Compound  Space group  System  Functional  Remark  Result  experiment
Co3AgAl4  Im-3m  -  DFT-PBEsol  -  density ρ 6.564 g/cm^3; average nearest-neighbor distance 2.526 Å; lattice parameter along the a axis 5.835 Å; mean distance between the silver site and the 8 closest atoms 2.526 Å  -
C8H24Ga2N2  P21/c  -  DD-RSH-CAM  -  computed energy band gap 8.49 eV  -
TaPd  P4/mmm  -  HSE12s  -  lowest zone-center optical phonon frequency (negative if imaginary) 124.1 cm⁻¹  -
SiGe5N8  Pm  +3.6% shear strain between [001] and [010]  mBJ  doubtful  hole conductivity effective mass (directional harmonic mean) 4.648 m₀  -
L10-ordered FeAu  -  -  mBEEF  -  atomic volume 14.7 A^3/atom  -
MnPd3  P63/mmc  -  hybrid DFT (HSE06)  -  maximum site-projected spin moment 4.486 μB  MnPd3 (I4/mmm): ordered moment 4 μB (powder, for Mn, neutron diffraction)
Na2SeO4  Cmcm  under uniaxial strain of -1.5% in the [010] direction  DFT-PBEsol  -  hole conductivity effective mass (directional harmonic mean) 3.232 m₀; E_strained − E_unstrained 0.746 meV atom⁻¹; stress along the uniaxial loading direction (positive for tension) -1.002 GPa  -
F  R-3m  at a pressure of 2 GPa  rVV10  doubtful: two programs disagree under rVV10  hole conductivity effective mass (directional harmonic mean) 2.925 m₀  -
Sr2Cr3O5  Cmmm  -  DFT-PBEsol  -  E_form -1.97 eV atom⁻¹  -
InGa2Al3N6  P3m1  (0001) in-plane biaxial strain of -1.5%  SevenNet-0 (machine-learned potential)  -  atomic volume 11.6 A^3/atom  -
ZrFeCo4  F-43m  -  HISS  -  magnetization M 1.42 μB per atom  -
ordered InGaSn0.5Ge0.5Se3  Amm2  (001) in-plane biaxial strain of +0.75%  DFT (r2SCAN)  -  lattice parameter along the a axis 5.736 Å; unit cell dimension b 5.729 Å; c-axis length 17.51 Å; density ρ 5.968 g/cm^3; average nearest-neighbor distance 2.782 Å; shortest center-to-vertex distance in the In coordination polyhedron 2.865 Å  -
SrAu2Zn2  P4/nmm  -  DFT (LDA)  doubtful: it relaxed to a cell whose proportions differ from the given one's by over 8%  atomic volume 20.1 A^3/atom  -
PdCuSn6  R-3  -  optPBE-vdW  -  electronic density of states near the Fermi level (within about 0.2 eV) 0.431 states/eV per atom  -
Cs2BaCdAs2  I4mm  -  DFT (LDA)  doubtful: it includes the strain energy of another functional's geometry  configurational energy (P-4m2 ordering taken as zero) 16.17 meV atom⁻¹  -
In3AuAl3Ge2  P-62m  +2.4% biaxial strain in the (10-10) plane, other dimensions held  DFT (LDA)  -  electronic density of states near the Fermi level (within about 0.2 eV) 0.415 states/eV per atom  -